When unstrained ZrTe (P-6m2) is measured, a = 3.763, c = 3.862 Å (diffraction). PBE predicts that zirconium monotelluride [No. 187] (-0.75% (0001) biaxial strain) has a lattice parameter a of 3.757 Å, a lattice parameter c of 3.905 Å, a D_calc of 7.612 g/cm3, a nearest-neighbor distance averaged over all atoms of 2.918 Å, a minimum first-shell coordination distance d_min of Zr of 2.918 Å and a maximum first-shell Zr–neighbour separation r_max of 2.918 Å.

Experiment gives Al2O3(H2O) (phase not stated) a formation enthalpy of -479 kcal/mol (298 K). MACE-MPA-0+D3(BJ) (machine-learned potential) gives HAlO2 [Pmmn] a formation energy from the elements of -2.48 eV per atom.

r2SCAN gives Zr₃TiO₆Se₂ [No. 6] a minimum first-shell coordination distance d_min of Ti of 1.906 Å and a maximum first-shell Ti–neighbour separation r_max of 2.068 Å.

r2SCAN gives In₂AlP₃ [No. 156] a computed smallest direct gap of 1.689 eV.

PBEsol gives TaVN2 [P-6m2] (+1% biaxial strain in the (0001) plane) a softest optical mode frequency at q = 0 (negative if unstable) of 223.6 1/cm.

SevenNet-0 (machine-learned potential) predicts that Ti₅NbN₆ [No. 164] (+2.25% strain along [11̄00], no Poisson relaxation) has a strain-induced change in total energy of 6.613 meV atom⁻¹ and a uniaxial stress σ (positive in tension) of 9.404 GPa.

PBE predicts that Fe₂CoPd [No. 123] (+0.8% uniaxial strain parallel to [100]) has a net magnetic moment μ of 1.94 μ_B/atom.

PBEsol predicts that Sn₂HfGeSi₂N₈ [No. 6] (+1.6% (001) biaxial strain) (remark: doubtful) has a harmonic mean of the directional hole effective masses of 1.458 m0.

PBE gives hawleyite (cadmium sulfide) (-3% (111) biaxial strain) a softest optical mode frequency at q = 0 (negative if unstable) of 228.4 1/cm.

LDA gives Ag₂SeBr₆ [No. 225] (remark: without LO-TO splitting) a highest Γ-point phonon frequency of 249 1/cm.

PBEsol gives scandium aluminate [No. 161] (-1.6% (0001) biaxial strain) a computed smallest direct gap of 4.941 eV.

r2SCAN predicts that Hf₂ZrCN₂ [No. 5] (C2 ordering) (remark: doubtful: it includes the strain energy of another functional's geometry) has a formation energy from the elements of -1.77 eV per atom.

PBEsol predicts that delafossite YCuO₂ [No. 166] (+1% strain along [0001], no Poisson relaxation) has a softest optical mode frequency at q = 0 (negative if unstable) of 124.0 1/cm, an ε∞ (isotropic average) of 5.004, a mean long-wavelength refractive index of 2.237 and a double refraction (ne − no) of -0.126.

LDA (VWN) predicts that Ag₆InSn [No. 123] (+1% (100) biaxial strain) (remark: doubtful) has an average DOS within approximately ±0.2 eV of the Fermi level of 0.277 states/eV per atom.

PBEsol gives Cu₃PSb [No. 25] (constrained to the Cu₃PAs lattice) a nearest-neighbor distance averaged over all atoms of 2.257 Å and a mean bond length between the Sb site and its 6 nearest neighbours of 2.495 Å.

rev-vdW-DF2 gives ZrTi₃O₈ [No. 115] (-2.4% (110) biaxial strain) a computed smallest direct gap of 2.090 eV.

HSEsol gives a sheet of SnGeS4 (-1% uniaxial strain in its plane, at right angles to a shortest lattice vector) a conduction band minimum below the vacuum level of 5.48 eV.

SevenNet-l3i5 (machine-learned potential) gives FeSi-type PtAl (pressure: 3 GPa) a volume per atom of 14.6 A^3/atom.

PET-OMat-S (machine-learned potential) predicts that Ruddlesden-Popper barium orthostannate (biaxially strained by +3% in the (001) plane, cell otherwise fixed) has a softest optical mode frequency at q = 0 (negative if unstable) of 22.21 1/cm.

PET-OMAD-S+D3(BJ) (machine-learned potential) gives Ir2ZnB2 [I4/mmm] (-3.6% biaxial strain in the (001) plane, other dimensions held) (remark: without LO-TO splitting) a highest Γ-point phonon frequency of 788 1/cm.

rev-vdW-DF2 gives Mo₂STe₃ [No. 156] (P3m1 ordered phase, 18% dissimilar pairs) a D_calc of 7.155 g/cm3, a nearest-neighbor distance averaged over all atoms of 2.634 Å, a lattice parameter a of 3.449 Å and a lattice parameter c of 27.34 Å.

RPBE predicts that TaNbP₂ [No. 25] (Pmm2 ordered phase, 12% dissimilar pairs) (remark: doubtful: it includes the strain energy of another functional's geometry) has a formation energy from the elements of -0.92 eV per atom.

PBE gives Mn₂FeNi [No. 123] (biaxially strained by +1.5% in the (100) plane, cell otherwise fixed) (remark: doubtful) an average DOS within approximately ±0.2 eV of the Fermi level of 1.538 states/eV per atom, an average Fermi velocity of 2.442 10⁵ m/s, a strain-induced change in total energy of 8.021 meV atom⁻¹ and an average in-plane stress (tensile positive) of 8.268 GPa.

When Ga2AlN3 (alloy, P63mc) is measured, the band gap is 4.09 eV (film, photoluminescence peak). PBE+D4 gives Ga₂AlN₃ [No. 186] (under +1.12% shear between [0001] and [112̄0]) a computed band gap Eg of 2.50 eV.

PBE gives LiLaHfTiO₆ [No. 216] a computed band gap Eg of 2.45 eV.

r2SCAN predicts that Sr₂InTaO₆ [No. 87] has a formation energy from the elements of -3.00 eV per atom.

PET-OMat-S (machine-learned potential) predicts that Mg3HgS2Se2 [Pmm2] (remark: without LO-TO splitting) has a highest Γ-point phonon frequency of 329 1/cm.

LDA gives Ba2AgSb [Fm-3m] a volume per atom of 33.0 A^3/atom.

Measurements on GeS (Pnma) find a density of 4.2 g/cm³ (orthorhombic, B16 type) and a = 10.481, b = 3.646, c = 4.299 Å (diffraction, on the paper's own axes). rVV10 predicts that alpha-germanium monosulfide has a D_calc of 3.913 g/cm3, a nearest-neighbor distance averaged over all atoms of 2.487 Å, a lattice parameter a of 10.81 Å, a lattice parameter b of 3.727 Å, a lattice parameter c of 4.411 Å and a mean bond length between the Ge site and its 3 nearest neighbours of 2.488 Å.

RPBE predicts that V2S5 [I4/mmm] has an average DOS within approximately ±0.2 eV of the Fermi level of 0.645 states/eV per atom.

PW91 gives AlNbO4 [P21/c] (at 6 GPa) a computed band gap Eg of 1.65 eV.

PBE predicts that Hg₅Zn₃S₇Se [No. 156] (-1% (112̄0) biaxial strain) has an ε⊥ (normal to the (112̄0) plane) of 1.134 %.